* Mn1 Te2 in P63/mmc: revPBE density of states within about 0.2 eV of the Fermi level 0.373 states/eV per atom, spin polarisation near the Fermi level 62.29 %, largest spin moment on one atom 3.625 μB [expt.: Mn1 Te2 (cubic, Pa-3): ordered moment = 5 μB (for Mn, 4.2 K)]
* MgBi2SnO6 in Cm: DFT (PBE) formation energy -1.56 eV/atom
* SbNiS3 in C2/m: rVV10 shortest distance from S to its first shell of neighbours 2.337 Å, longest distance from S to its first shell of neighbours 2.569 Å
* Pt3PdGeSi3 in Pm, -1% uniaxial strain along [010]: DFT (PBE) density of states within about 0.2 eV of the Fermi level 0.254 states/eV per atom
* As2 Br2 Ti1 Zr1, isolated sheet: DFT (PBE) calculated band gap 0.00 eV
* Al2 Ga1 in P-3m1, +1.2% (0001) biaxial strain: DFT (PBEsol) (remark: doubtful) lattice constant c 6.918 Å, shortest distance from Ga to its first shell of neighbours 2.861 Å, longest distance from Ga to its first shell of neighbours 2.898 Å, strain normal to the (0001) plane -1.681 %
* β-quartz SiO2, +2% (10-10) biaxial strain: DFT (r2SCAN) calculated smallest direct gap 6.310 eV [expt.: unstrained SiO2 (P42/mnm): optical gap = 8.75 eV (single crystal, 290 K, optical absorption threshold)]
* Sc6 Te2 Ti1 in P-62m: DFT (PBEsol) calculated band gap 0.00 eV
* Pb2Ge2Se2TeS in Pm: optB88-vdW hole mass (harmonic mean over directions) 0.352 m_e
* post-perovskite CaIrO3: PET-OMat-S (machine-learned potential) volume 11.6 Å³/atom [expt.: volume = 11.34 Å³/atom (298 K, diffraction)]
* wurtzite ZnSe in P63mc, (0001) biaxial strain, ε∥ = +2%, ε⊥ = 0: PET-MAD-S 1.6 (machine-learned potential) energy relative to the unstrained cell 7.814 meV/atom, mean in-plane stress, positive in tension 2.639 GPa
* Cd3 Mg1 S6 Zn2 in P3m1, uniaxial [1-100] strain of -1.5%: DFT (PBE) lattice constant a 3.999 Å, lattice constant c 20.00 Å, density 4.061 g/cm³, mean distance to the nearest neighbour 2.447 Å, shortest distance from Mg to its first shell of neighbours 2.455 Å, longest distance from Mg to its first shell of neighbours 2.460 Å
* In1 Li1 S2 in Pna21: PBE0@PBE calculated band gap 4.02 eV [expt.: band gap = 3.6 eV]
* CaSnO3 in R-3: DFT (PBEsol) lattice constant a 5.512 Å, lattice constant c 15.25 Å, density 5.134 g/cm³, mean distance to the nearest neighbour 2.108 Å, shortest distance from O to its first shell of neighbours 2.064 Å, longest distance from O to its first shell of neighbours 2.446 Å [expt.: a = 5.487, c = 15.287 Å (diffraction); CaSnO3 (perovskite type, Pnma): density = 5.572 g/cm³ (X-ray cell volume)]
* Ba2 Hf1 Te4 in I4/mmm: RPBE bulk modulus 38 GPa
* Cd3In in Pm-3m: WC calculated band gap 0.00 eV
* Cd1 Pb1 S1 Se1 in Pmm2: PET-OMat-S (machine-learned potential) volume 27.7 Å³/atom
* In1 Li1 O6 Sn2 in Pmm2, -1% (001) biaxial strain: DFT (PBEsol) lattice constant a 3.418 Å, lattice constant b 7.845 Å, lattice constant c 5.086 Å, density 5.541 g/cm³, mean distance to the nearest neighbour 1.996 Å, shortest distance from O to its first shell of neighbours 1.914 Å
* Mo2 Si4 Ti1 Zr1 in Pmm2: DFT (r2SCAN) volume 15.8 Å³/atom
* La1 O3 Sc1 in P-3m1: DFT (PBE) electron effective mass 1.75 m_e
* In1 La1 O6 Sc2 in R3: hybrid DFT (HSE06) calculated band gap 4.80 eV
* Al1 Bi1 Nb6 in Pm-3: DFT (PBEsol) formation energy -0.10 eV/atom
* Al1 Cr2 Sb1 Se6 in R3: DFT (PBEsol) magnetic moment 0.60 μB/atom
* Co1 Fe2 Mn1 in P4/mmm: PET-OMat-S (machine-learned potential) shear modulus (Hill average) 84.91 GPa, Young's modulus (Hill average) 222.6 GPa, elastic constant C11 269.3 GPa, elastic constant C12 170.3 GPa, elastic constant C13 155.2 GPa, elastic constant C33 263.6 GPa